PBEsol gives ordered Hf1.5Zr0.5CN (I4/mmm) (-1.5% biaxial strain in the (001) plane) an electronic DOS in a window of about ±0.2 eV centered on the Fermi energy of 0.217 states/eV per atom, an elastic strain energy of 11.75 meV per atom and a half-trace of the in-plane stress tensor (compression negative) of -10.77 GPa.

PBE predicts that TaMoC2 (P4/mmm) has an electronic DOS in a window of about ±0.2 eV centered on the Fermi energy of 0.472 states/eV per atom and a mean magnitude of the group velocity on the Fermi surface of 6.731 10⁵ m/s.

PBE gives LiTiRh2 (Fm-3m) an electronic DOS in a window of about ±0.2 eV centered on the Fermi energy of 0.544 states/eV per atom and a mean magnitude of the group velocity on the Fermi surface of 4.925 10⁵ m/s.

r²SCAN gives tungsten carbide (R3m) an electronic DOS in a window of about ±0.2 eV centered on the Fermi energy of 0.403 states/eV per atom and a mean magnitude of the group velocity on the Fermi surface of 4.666 10⁵ m/s.

PBE gives HfWSe5 (I4mm) an electronic DOS in a window of about ±0.2 eV centered on the Fermi energy of 0.587 states/eV per atom.

r²SCAN predicts that NbTiMoN3 (Amm2) (-1.6% biaxial strain in the (001) plane) has an electronic DOS in a window of about ±0.2 eV centered on the Fermi energy of 0.129 states/eV per atom, an elastic strain energy of 13.69 meV per atom and a half-trace of the in-plane stress tensor (compression negative) of -13.26 GPa.

PBEsol gives beta1-divanadium hydride an electronic DOS in a window of about ±0.2 eV centered on the Fermi energy of 0.705 states/eV per atom and a mean magnitude of the group velocity on the Fermi surface of 3.474 10⁵ m/s.

PBEsol predicts that ordered PdPtGe0.5Si0.5 (P-6m2) (on the lattice of Pd2Ni2GeSi) has an electronic DOS in a window of about ±0.2 eV centered on the Fermi energy of 0.449 states/eV per atom.

LDA predicts that SnSbCl (P3m1) (at 4 GPa) (remark: doubtful) has an electronic DOS in a window of about ±0.2 eV centered on the Fermi energy of 0.346 states/eV per atom.

SCAN gives fcc silver an electronic DOS in a window of about ±0.2 eV centered on the Fermi energy of 0.255 states/eV per atom and a mean magnitude of the group velocity on the Fermi surface of 14.75 10⁵ m/s.

SCAN predicts that CoP4 (Immm) (at 12 GPa) has an electronic DOS in a window of about ±0.2 eV centered on the Fermi energy of 0.447 states/eV per atom.

RPBE gives PtRhCo2 (R-3m) an electronic DOS in a window of about ±0.2 eV centered on the Fermi energy of 1.187 states/eV per atom, a mean magnitude of the group velocity on the Fermi surface of 3.402 10⁵ m/s, a spin polarization near the Fermi level of -52.29 % and a largest single-site spin moment (m_max) of 1.892 μ_B.

LDA predicts that Mn2As (P4/nmm) has an electronic DOS in a window of about ±0.2 eV centered on the Fermi energy of 0.538 states/eV per atom, a spin polarization near the Fermi level of -47.07 % and a largest single-site spin moment (m_max) of 3.102 μ_B. Experiment gives it an ordered moment of 3.5 μB (for Mn, neutron powder diffraction).

PBE+D3(BJ) predicts that ordered Zr0.5Ti0.5Se2 (P-4m2) (at 2 GPa) (remark: doubtful) has an electronic DOS in a window of about ±0.2 eV centered on the Fermi energy of 0.113 states/eV per atom.

r2SCAN+D3(BJ) predicts that Ca2P (R-3m) (-1.5% biaxial strain in the (0001) plane, other dimensions held) has an electronic DOS in a window of about ±0.2 eV centered on the Fermi energy of 0.488 states/eV per atom, a mean magnitude of the group velocity on the Fermi surface of 3.605 10⁵ m/s, an elastic strain energy of 4.225 meV per atom and a half-trace of the in-plane stress tensor (compression negative) of -1.280 GPa.

WC gives Pt2GaSb (Pmn21) an electronic DOS in a window of about ±0.2 eV centered on the Fermi energy of 0.266 states/eV per atom.

r²SCAN gives TaTiSi2 (R-3m) (-2% biaxial strain in the (0001) plane) an electronic DOS in a window of about ±0.2 eV centered on the Fermi energy of 0.543 states/eV per atom and a mean magnitude of the group velocity on the Fermi surface of 4.532 10⁵ m/s.

PW91 gives simple cubic antimony (at 1.5 GPa) an electronic DOS in a window of about ±0.2 eV centered on the Fermi energy of 0.489 states/eV per atom and a mean magnitude of the group velocity on the Fermi surface of 15.76 10⁵ m/s.

PBE predicts that SrCr2As2 (I4/mmm) (+3.6% uniaxial strain along [001]) has an electronic DOS in a window of about ±0.2 eV centered on the Fermi energy of 0.650 states/eV per atom, a largest single-site spin moment (m_max) of 2.436 μ_B, an elastic strain energy of 4.242 meV per atom and a uniaxial normal stress (compression negative) of 1.975 GPa. Experiment gives unstrained SrCr2As2 (I4/mmm) an ordered moment of 1.9 μB (polycrystal, for Cr, 12 K, neutron powder diffraction).

PBE gives bcc nickel an electronic DOS in a window of about ±0.2 eV centered on the Fermi energy of 1.657 states/eV per atom, a mean magnitude of the group velocity on the Fermi surface of 2.663 10⁵ m/s, a spin polarization near the Fermi level of -67.10 % and a largest single-site spin moment (m_max) of 0.561 μ_B. In the lab, Ni (Fm-3m) shows an ordered moment of 0.62 μB (for Ni, neutron scattering).

PBE gives CoCuAl2 (Cmme) (-1.5% biaxial strain in the (001) plane) an electronic DOS in a window of about ±0.2 eV centered on the Fermi energy of 0.107 states/eV per atom and an elastic strain energy of 6.901 meV per atom.

rev-vdW-DF2 predicts that an ultrathin sheet of TiMoTe4 (-1% uniaxial strain along a shortest lattice vector) has an electronic DOS in a window of about ±0.2 eV centered on the Fermi energy of 0.635 states/eV per atom.

PBE gives Sn7C (P-43m) (-3% biaxial strain in the (001) plane) an electronic DOS in a window of about ±0.2 eV centered on the Fermi energy of 0.347 states/eV per atom, an elastic strain energy of 7.733 meV per atom and a half-trace of the in-plane stress tensor (compression negative) of -1.436 GPa.

RPBE predicts that PdFe (P4/mmm) (on the lattice of NiFe) has an electronic DOS in a window of about ±0.2 eV centered on the Fermi energy of 0.509 states/eV per atom, a mean magnitude of the group velocity on the Fermi surface of 5.646 10⁵ m/s, a spin polarization near the Fermi level of -51.93 % and a largest single-site spin moment (m_max) of 2.754 μ_B. Experimentally, unstrained PdFe (alloy, Fm-3m) has an ordered moment of 2.85 μB (for Fe).

PBE gives Nb2TiRe (P2/m) (-1.2% biaxial strain in the (001) plane) an electronic DOS in a window of about ±0.2 eV centered on the Fermi energy of 1.048 states/eV per atom, an elastic strain energy of 4.505 meV per atom and a half-trace of the in-plane stress tensor (compression negative) of -3.213 GPa.

PBEsol gives RuRhCo6 (Pmm2) an electronic DOS in a window of about ±0.2 eV centered on the Fermi energy of 1.132 states/eV per atom, a spin polarization near the Fermi level of -10.27 % and a largest single-site spin moment (m_max) of 1.636 μ_B.

SCAN predicts that RuCuAl4 (P4/mmm) (+0.75% biaxial strain in the (110) plane) has an electronic DOS in a window of about ±0.2 eV centered on the Fermi energy of 0.330 states/eV per atom.

PBEsol predicts that MnMoN2 (P-6m2) (on the lattice of WMoN2) has an electronic DOS in a window of about ±0.2 eV centered on the Fermi energy of 0.706 states/eV per atom, a mean magnitude of the group velocity on the Fermi surface of 1.662 10⁵ m/s, a spin polarization near the Fermi level of 27.02 % and a largest single-site spin moment (m_max) of 3.314 μ_B.

LAK gives NbTi2VSi4 (Pmm2) (remark: doubtful: the k-mesh, or the interpolation on it, may be too coarse) an electronic DOS in a window of about ±0.2 eV centered on the Fermi energy of 0.503 states/eV per atom.

r²SCAN gives In2AsBi (P-4m2) (on the lattice of In2AsSb) an electronic DOS in a window of about ±0.2 eV centered on the Fermi energy of 0.384 states/eV per atom and a mean magnitude of the group velocity on the Fermi surface of 10.44 10⁵ m/s.

r²SCAN gives In3GaSe4 (Cmmm) (+3% uniaxial strain along [001], other dimensions held) an electronic DOS in a window of about ±0.2 eV centered on the Fermi energy of 0.353 states/eV per atom and a uniaxial normal stress (compression negative) of 2.151 GPa.

PBEsol predicts that Ti3MoSi4 (Pmmm) has an electronic DOS in a window of about ±0.2 eV centered on the Fermi energy of 0.601 states/eV per atom.